Task: estimate the PBE0 result for MgTe (space group P-3m1).
Answer: calculated band-gap energy 3.34 eV
In experiments on MgTe (F-43m), the band gap is 3.5 eV (quoted in the Experimental column of Table 1).

Task: estimate the HSE result for tetragonal Ta$_3$Nb$_2$Zn (space group P4/mmm).
Answer: enthalpy of formation 0.00 eV/atom

Task: estimate the r²SCAN result for δ-CsPbI3 (space group Pnma).
Answer: enthalpy of formation -1.36 eV/atom
In the lab, it shows a formation enthalpy of -538.9 kJ/mol (solution calorimetry in DMSO).

Q: What does rVV10 give for Nb2TeSe3 (space group P3m1)?
A: The lowest zone-center optical phonon frequency (negative if imaginary) is 23.99 cm⁻¹.

Task: estimate the r²SCAN result for tetragonal ZrTi$_2$MoGe$_2$ (space group P4mm).
Answer: ρλ along the c-axis 29.09 10⁻¹⁶ Ω m²

Q: What does LDA give for rhombohedral ordered Cd$_{0.8}$Hg$_{0.2}$Se$_{0.2}$Te$_{0.8}$ (space group R3m)?
A: The calculated band-gap energy is 0.00 eV.

Task: estimate the PET-OMat-S (machine-learned potential) result for rhombohedral RuCuAl$_2$ (space group R3m).
Answer: isotropic shear modulus μ (Hill approximation) 61.05 GPa, Young's modulus (Voigt–Reuss–Hill average) 158.6 GPa, C$_{11}$ 202.7 GPa, C$_{12}$ 89.46 GPa, C$_{13}$ 86.77 GPa and C$_{33}$ 260.2 GPa

Q: What does r²SCAN give for orthorhombic Ra$_3$SrTe$_4$ (space group Cmmm)?
A: The calculated density is 5.837 g/cc, the mean nearest-neighbour (NN) spacing is 3.519 Å, the a is 10.09 Å, the lattice constant b is 14.27 Å, the unit-cell parameter c is 5.043 Å and the mean distance between the tellurium site and the 6 closest atoms is 3.568 Å.

Task: estimate the DD-r2SCANH+SOC result for triclinic Lu$_3$CuO$_6$ (space group P$\bar{1}$) (+3% axial strain along [100] at fixed cross-section).
Answer: calculated band-gap energy 2.25 eV

Q: What does HSE give for hexagonal Co$_3$N?
A: The electronic density of states near the Fermi level (within about 0.2 eV) is 0.227 states/eV per atom, the spin polarisation in the vicinity of the Fermi level is -83.94 % and the largest local spin magnetic moment μ$_{spin}$ is 2.145 μ_B.

Q: What does LDA give for monoclinic AlGa$_3$GeAs$_2$Se (space group Cm) (remark: doubtful: it includes the strain energy of another functional's geometry)?
A: The enthalpy of formation is -0.31 eV/atom.

Q: What does r²SCAN give for rhombohedral LaScO$_2$ (space group R$\bar{3}$m)?
A: The bulk modulus B is 105 GPa.

Task: estimate the SevenNet-l3i5 (machine-learned potential) result for tetragonal Ga$_2$SbBi (space group I$\bar{4}$2d).
Answer: volume per atom 31.8 Å3/atom

Task: estimate the DD-RSH-CAM+SOC result for Ga2SeS (space group R3m).
Answer: calculated band-gap energy 2.27 eV

Q: What does GGA-PBEsol give for Ta2NbW3C4 (space group Pm)?
A: The enthalpy of formation is -0.38 eV/atom.

Task: estimate the BEEF-vdW result for hexagonal ordered Mg$_{0.5}$Cd$_{0.5}$S$_{0.5}$Se$_{0.5}$ (space group P6$_3$mc).
Answer: volume per atom 26.7 Å3/atom

Task: estimate the PET-MAD-S 1.6 (machine-learned potential) result for monoclinic Ga$_4$AlPN$_3$Sb (space group Cm).
Answer: volume per atom 15.4 Å3/atom

Task: estimate the GGA-PBEsol result for rhombohedral AuSiAs (space group R3m).
Answer: C$_{13}$ 39.68 GPa, C$_{33}$ 321.4 GPa, C$_{44}$ 12.26 GPa and ν$_H$ 0.308

Task: estimate the vdW-DF result for MnCrAl (space group P4/nmm).
Answer: electronic density of states near the Fermi level (within about 0.2 eV) 0.804 states/eV per atom

Q: What does r²SCAN give for trigonal La$_2$Au (space group P$\bar{3}$m1)?
A: The volume per atom is 33.1 Å3/atom.

Task: estimate the SCC-DFTB (tight binding) result for hexagonal diamond Si (space group P6$_3$/mmc) (+2% (11$\bar{2}$0) biaxial strain).
Answer: calculated E$_g$ (direct) 0.766 eV
In experiments on unstrained Si (phase not stated), the smallest direct gap is 3.4 eV (4.2 K, at the Γ point).

Q: What does HISS give for monoclinic Rb$_2$Pb$_2$S$_3$ (space group C2/m)?
A: The transverse sound velocity v$_t$ of the polycrystalline aggregate is 1.268 km s⁻¹ and the elastic-constant Debye temperature T$_D$ is 129.8 K.

Task: estimate the r²SCAN result for orthorhombic OsB2 (space group Pmmn) (at 6 GPa).
Answer: electronic density of states near the Fermi level (within about 0.2 eV) 0.184 states/eV per atom, orientationally averaged unscreened plasma frequency 4.676 eV and mean ρ$_0$ × λ over crystal directions 15.42 10⁻¹⁶ Ω m²

Q: What does GGA-PBEsol give for tetragonal Nb$_6$WPt (space group I4/mmm)?
A: The enthalpy of formation is -0.16 eV/atom.

Q: What does HSE give for orthorhombic Zr$_3$Sb (space group Pmmn) (remark: doubtful: it includes the strain energy of another functional's geometry)?
A: The enthalpy of formation is -0.44 eV/atom.

Task: estimate the AM05 result for hexagonal Mg$_3$Pd$_2$Ag$_3$ (space group P$\bar{6}$2m).
Answer: volume per atom 16.8 Å3/atom

Task: estimate the GGA-PBEsol result for rhombohedral ordered Sn$_{0.1}$Ge$_{0.3}$Si$_{0.6}$ (space group R3m) ((0001) biaxial strain, ε$_∥$ = +2.4%, ε$_⊥$ = 0) (remark: without LO-TO splitting).
Answer: top zone-centre optical mode 455 cm⁻¹

Task: estimate the rVV10 result for trigonal Cd$_2$Zn$_4$S$_3$Se$_3$ (space group P3m1) (remark: doubtful: it includes the strain energy of another functional's geometry).
Answer: enthalpy of formation -0.70 eV/atom

Task: estimate the HSE result for Gd2Si2O7 (space group C2/m).
Answer: volume per atom 13.5 Å3/atom
When Gd2Si2O7 (P-1) is measured, the volume is 12.29 Å³/atom (diffraction).

Q: What does LDA (VWN) give for rock-salt SrSe (space group Fm-3m) (-3.6% biaxial strain in the (001) plane)?
A: The calculated band-gap energy is 1.90 eV.
Experimentally, unstrained SrSe (NaCl type, Fm-3m) has a band gap of 3.81 eV (single crystal, 2 K, indirect, X conduction band to Γ valence band).

Q: What does PBEsol0 give for rhombohedral LiFeF$_6$ (space group R$\bar{3}$) (remark: without LO-TO splitting)?
A: The top zone-centre optical mode is 704 cm⁻¹.

Q: What does SCAN0 give for SrCaO2 (space group R-3m)?
A: The calculated E$_g$ (direct) is 6.222 eV.